We ran r2SCAN on Mn2AsF in I212121 and found that its enthalpy of formation is -1.2 eV/atom.
We ran PBEsol on the (10-12) surface of La5CuBi3 in P63/mcm and found that its surface energy is 0.9 J m⁻².
We ran HSE06 on rhombohedral Sb2S3 in R-3m and found that its conduction-band DOS effective mass from HSE06 is 0.34 m₀, its electron complexity factor (HSE06) is 1.6, its HSE06 electron effective mass along the lightest direction is 0.18 m₀, its HSE06 electron effective mass along the heaviest direction is 1.75 m₀, its minimum same-k energy spacing from the lowest conduction band to the next near the conduction band minimum in HSE06 is 0.92 eV and its assured HSE06 conduction-band complexity factor is 1.6.
We ran r2SCAN on In2Ga4O9 in P63/mcm and found that its mean atomic volume is 11 A^3/atom.
We ran r2SCAN on tetragonal YMgGa6 intermetallic in P4/mmm and found that its magnetization M is 0.0 μ_B/atom.
We ran the Boltzmann equation for a metal (on r2SCAN's electron-phonon coupling, with PBEsol's spin-orbit correction) on Th3PaC4 in R-3m (spin-orbit: if heavy) and found that its ρph(300 K) is 67.97 μΩ·cm, its lowest principal value of ρe-ph at room temperature from r2SCAN with any correction for spin-orbit interaction is 51.90 μΩ·cm, its ρ_max/ρ_min over directions (r2SCAN, SOC-corrected where applicable) is 3.44, its 300 K mean free path of conduction electrons is 4.1 nm, its electron transport relaxation time τtr at room temperature (Drude model, r2SCAN, incl. any SOC correction) is 8.9 fs and its ρ(300 K) for 8 nm × 8 nm wire (r2SCAN, SOC-corrected where applicable) is 74.4 μΩ·cm.
When tetragonal Mo3Sb4AsTe2 in I4/mmm (wavelength: 2000) is calculated with HSE06 with independent particles, the HSE06 absorption coefficient at 2000 nm is 0 per μm and the ε∞ (HSE06-IPA) is 19.06.
We ran r2SCAN on monoclinic Gd2MoO6 and found that its minimum optical phonon frequency at q = 0 is 74 cm-1.
We ran r2SCAN's bands fitted to HSE06's (with spin-orbit coupling) on rhombohedral Y4Rh3PtSbTe3 in R3m (temperature: 600, bands: hse06, carriers: holes, doping: 19) and found that its HSE06 band gap of the underlying bands, including spin–orbit coupling is 0.52 eV.
When hexagonal Sn6SiO8 in P6_3mc is calculated with r2SCAN, the mean atomic volume is 18 A^3/atom. When Sn6SiO8 (P63mc) is measured, the volume is 18.77 Å³/atom (diffraction).
When the (3 1 2) face of tetragonal nickel boride (Ni2B) in I4/mcm (no spin) is calculated with r2SCAN, the work function Φ is 5.1 eV.
We ran r2SCAN+rVV10 on cubic magnesium vanadium sulfide (Mg3VS4) in Pm-3m (temperature: 300) (remark: without scattering by spins) and found that its LTC in the direction of easiest heat flow at room temperature from the phonon Boltzmann equation at the r2SCAN level is 22.92 W/(m·K), its isotopically pure average lattice thermal conductivity at room temperature (r2SCAN, BTE) is 23.70 W/(m·K), its BTE-calculated LTC along the a axis at room temperature using r2SCAN is 22.92 W/(m·K), its κL along b at room temperature (r2SCAN, phonon BTE) is 22.92 W/(m·K) and its c-axis phonon thermal conductivity κph at room temperature (Boltzmann transport equation, r²SCAN meta-GGA) is 22.92 W/(m·K).
When tetragonal CoZn2Al6 intermetallic in I4/mmm (spin-orbit: if heavy) is calculated with r2SCAN, the lowest principal resistivity ρ_min at room temperature (phonon scattering only) is 8.82 μΩ·cm, the resistivity anisotropy ρ_max/ρ_min is 1.40, the phonon-limited resistivity at 77 K from the Ziman formula (r2SCAN, including any spin-orbit correction) is 1.05 μΩ·cm, the (1/ρ)(dρ/dT) of the phonon-limited resistivity at room temperature in r2SCAN with any SOC correction is 0.393 % per K, the electron transport relaxation time τtr at room temperature (Drude model, r2SCAN, incl. any SOC correction) is 13.1 fs and the ωp (r2SCAN + SOC correction, if any) is 6.20 eV.
We ran r2SCAN on hexagonal Li2Pt3 intermetallic in P6_3/mmc and found that its calculated density is 14.16 g/cm³, its E_hull (compound itself excluded from the hull) is 75 meV per atom, its cohesive energy is 4.55 eV/atom and its DOS at the Fermi level is 0.31 per eV per atom.
When monoclinic thallium mercury sulfide (Tl2HgS2) in C2/m is calculated with r2SCAN, the calculated density is 7.41 g/cm³, the E_hull (compound itself excluded from the hull) is 41 meV per atom and the cohesive energy is 2.43 eV/atom.
We ran r2SCAN on the (0 0 1) face of orthorhombic yttrium cobalt carbide (YCoC) in Pmmm and found that its surface energy is 2.1 J m⁻².